Simulation summary

When monoclinic WMoGe2Si2 (Cm, #8) (biaxially strained by -3% in the (010) plane, cell otherwise fixed) is calculated with DFT-PBE, the calculated bandgap energy is 0.00 eV.

When rhombohedral KYS2 (R-3m, #166) ([11-20] axis strained by +1.5%, remaining dimensions unchanged) is calculated with HSE06@PBE, the calculated bandgap energy is 3.43 eV. Experimentally, KYS2 (R-3m) has a band gap of 4.01 eV (doped, band edge in photoluminescence excitation).

We ran DFT (LDA) on tetragonal InAgO (P4/mmm, #123) (fixed InNaO cell) and found that its calculated bandgap energy is 0.00 eV.

When tetragonal ordered InP0.5As0.5 (P-4m2, #115) is calculated with PBE0, the calculated bandgap energy is 1.12 eV.

When orthorhombic barium dioxide (Pnma, #62) is calculated with DFT-PBE (remark: doubtful: this method may have relaxed the cell to another structure than the given one), the calculated bandgap energy is 3.42 eV.

When orthorhombic Mg14SnSb (Amm2, #38) (ε_biax = -1.2% in the (001) plane) is calculated with AM05, the calculated bandgap energy is 0.00 eV.

We ran mBJ on hexagonal TiSiC2 (P63mc, #186) (ε_biax = +1.5% in the (0001) plane) and found that its calculated bandgap energy is 1.79 eV.

When monoclinic Sc5In2N7 (C2/m, #12) (ε_biax = +1.6% in the (010) plane) is calculated with B3LYP, the calculated bandgap energy is 2.37 eV.

We ran optB88-vdW on hexagonal WZrTe4 (P-6m2, #187) and found that its calculated bandgap energy is 0.00 eV.

When rhombohedral GeSi2N4 (R3m, #160) (under 7.5 GPa) is calculated with DFT (LDA), the calculated bandgap energy is 2.67 eV.

When monoclinic CrPS3 (C2/m, #12) is calculated with hybrid DFT (HSE06), the calculated bandgap energy is 0.00 eV.

When monoclinic HfPtS4 (P2/m, #10) (ε_biax = +2% in the (100) plane) is calculated with optB86b-vdW, the calculated bandgap energy is 0.62 eV.

We ran DFT-PBEsol on monoclinic Zr2NbV2Re (C2/m, #12) (biaxially strained by +3% in the (010) plane, cell otherwise fixed) and found that its calculated bandgap energy is 0.00 eV.

We ran HSE03 on magnesium scandium sulfide thiospinel and found that its calculated bandgap energy is 2.38 eV. Experimentally, it has a band gap of 3.0 eV (powder, 300 K, optical).

When monoclinic Na3ScCl6 (P21/c, #14) (ε_biax = -2.4% in the (001) plane) is calculated with AM05, the calculated bandgap energy is 3.94 eV.

We ran PBE+D3 on monoclinic AsSb3Se3Te3 (Cm, #8) (under 6 GPa) and found that its calculated bandgap energy is 0.00 eV.

When tetragonal ordered Al0.5Ga0.5N (P4/mmm, #123) is calculated with HSEsol, the calculated bandgap energy is 2.40 eV.

We ran SCAN on cubic potassium iodide (Fm-3m, #225) and found that its calculated bandgap energy is 4.56 eV. Experimentally, KI (Fm-3m) has a band gap of 6.2 eV (B1 (NaCl-type)).

We ran HSE06@PBE on orthorhombic Rb2AgSb (Cmcm, #63) (biaxially strained by +1.6% in the (100) plane, cell otherwise fixed) and found that its calculated bandgap energy is 1.76 eV.

When rhombohedral CoNi2WO6 (R3, #146) is calculated with DFT-PBE, the calculated bandgap energy is 0.00 eV.

When rhombohedral lithium metaniobate (R3m, #160) is calculated with GLLB-SC, the calculated bandgap energy is 5.08 eV. As measured, LiNbO3 (trigonal, R3c) has a band gap of 4.2 eV (single crystal).

We ran HSE06@PBE on Hf3ZrO8 (Pmm2) and found that its calculated bandgap energy is 6.39 eV.

When orthorhombic GeSi2O6 (C222, #21) (ε_biax = -1.2% in the (001) plane) is calculated with HSE06@PBE, the calculated bandgap energy is 6.55 eV.

When GeSiO4 (Imm2) is calculated with DFT (LDA), the calculated bandgap energy is 2.64 eV.

We ran GW (G0W0@PBE) on ZrSiO4 (F-43m) and found that its calculated bandgap energy is 6.86 eV. Experimentally, ZrSiO4 (I41/amd) has a band gap of 7.1 eV (estimate from synchrotron-excited luminescence spectra).

We ran hybrid DFT (HSE06) on trigonal ordered HgS0.25Se0.75 (P3m1, #156) and found that its calculated bandgap energy is 0.00 eV.

We ran WC on tetragonal Cs2AgPBr6 (P4/mmm, #123) (fixed Cs2AuPBr6 cell) and found that its calculated bandgap energy is 0.00 eV.

We ran hybrid DFT (HSE06) on KRbCd2O3 (R-3m) and found that its calculated bandgap energy is 0.81 eV.

We ran HSE06@PBE on GeBi2Sb2Te7 (P3m1) (+1.5% biaxial strain in the (0001) plane) (remark: doubtful: the step to a band edge, which was taken from another method's bands, may not hold here) and found that its calculated bandgap energy is 0.37 eV.

We ran PBE0 on orthorhombic Hf3SnO8 (Amm2, #38) (fixed Hf3TiO8 cell) and found that its calculated bandgap energy is 5.61 eV.

We ran HSEsol on monoclinic H4NiO2Cl2 (C2/m, #12) and found that its calculated bandgap energy is 4.17 eV.

We ran r2SCAN+D3(BJ) on orthorhombic ordered Ge0.25Si0.75C (Pmm2, #25) and found that its calculated bandgap energy is 1.75 eV.